DFT results

Br6 Ce1 In2 Na1 (R3); HSE06 hybrid DFT; computed min. direct gap: 4.19 eV
C18H10N2SSe (Pmn21); HSE06 hybrid DFT; computed min. direct gap: 2.93 eV; computed electronic band gap E_g with SOC included: 2.90 eV
MnAl6Si4O19 (P21/m); HSE06 hybrid DFT; computed min. direct gap: 2.86 eV
Ag1 Au1 Ga2 Te4 (I-4); HSE06 hybrid DFT; computed min. direct gap: 0.75 eV; computed electronic band gap E_g with SOC included: 0.54 eV; computed smallest same-k valence-to-conduction gap with SOC: 0.54 eV
Cl1 Ga2 I1 Te2 (Cm); HSE06 hybrid DFT; computed min. direct gap: 1.85 eV; computed electronic band gap E_g with SOC included: 1.31 eV; computed smallest same-k valence-to-conduction gap with SOC: 1.72 eV
C18H10Cl2O2S2 (P-1); r2SCAN+rVV10; computed min. direct gap: 1.42 eV [experimental value: optical gap 2.08 eV (295 K, optical spectroscopy)]
Cs2SeI4 (I4/mmm); r2SCAN+rVV10; computed min. direct gap: 1.76 eV; computed electronic band gap E_g with SOC included: 1.66 eV
Ga2 Se5 (I4/m); HSE06 hybrid DFT; computed min. direct gap: 2.35 eV; computed electronic band gap E_g with SOC included: 2.26 eV